monoclinic Sc<sub>3</sub>Co<sub>2</sub>F<sub>15</sub> in Pm | r²SCAN+U | mean atomic volume: 15.9 A^3/atom
monoclinic LuLaO<sub>3</sub> in C2/m | HSE | mean atomic volume: 14.5 A^3/atom
KPtBi in P21/m, no spin | r²SCAN | mean atomic volume: 31.2 A^3/atom
tetragonal LiSi<sub>2</sub>B in I-42d | GGA-PBE | mean atomic volume: 13.3 A^3/atom
monoclinic CrCuLaSrO<sub>5</sub> in C2/m | r²SCAN | mean atomic volume: 12.7 A^3/atom
Li3Mg2Ti2B2 in P-6m2 | r²SCAN | mean atomic volume: 16.5 A^3/atom
MgZn2As2 in P-3m1 | r²SCAN | mean atomic volume: 19.0 A^3/atom
triclinic YbPSO<sub>7</sub> in P1 | r²SCAN | mean atomic volume: 15.6 A^3/atom
orthorhombic TlNO<sub>2</sub> in Cmc2<sub>1</sub> | GGA-PBEsol | mean atomic volume: 17.8 A^3/atom
N2S4O2 in P-1 | r²SCAN+D4 | mean atomic volume: 18.5 A^3/atom
BaNiC2 in P4/nmm | r²SCAN | mean atomic volume: 21.0 A^3/atom
AgF in P63/mmc | r²SCAN | mean atomic volume: 14.2 A^3/atom; vs observed: AgF (Fm-3m): volume = 14.89 Å³/atom (diffraction)
tetragonal Co<sub>2</sub>LaSb<sub>2</sub> in P4/nmm | GGA-PBE | mean atomic volume: 20.1 A^3/atom
orthorhombic CrF<sub>3</sub> in Pnma | r²SCAN+U | mean atomic volume: 11.9 A^3/atom
Cs3FeO3 in Amm2 | r²SCAN+rVV10 | mean atomic volume: 24.2 A^3/atom
triclinic Al<sub>11</sub>Tc<sub>4</sub> in P-1 | r²SCAN | mean atomic volume: 14.9 A^3/atom